NaAuTe (P4/nmm) by DFT-r2SCAN => mean atomic volume 25 Å³ per atom; vs experiment: NaAuTe (P63/mmc): volume 25.54 Å³/atom (diffraction)
monoclinic Ti2TaCo3 (Cm), uniaxially strained by -1.6% along [001] by DFT-r2SCAN => density of electronic states g(E) within roughly 0.4 eV on either side of the Fermi level 0.872 states/eV per atom, E(ε) − E(0) 1.022 meV atom⁻¹, applied uniaxial stress (σ > 0 for tension) -1.417 GPa